{"formula": "CsCl-type lanthanum antimonide", "sg": "Pm3̄m, cubic", "xc": "r²SCAN+rVV10", "volume [Å³/atom]": 30.8, "experimental value": "LaSb (Fm-3m): volume = 34.17 Å³/atom (diffraction)"}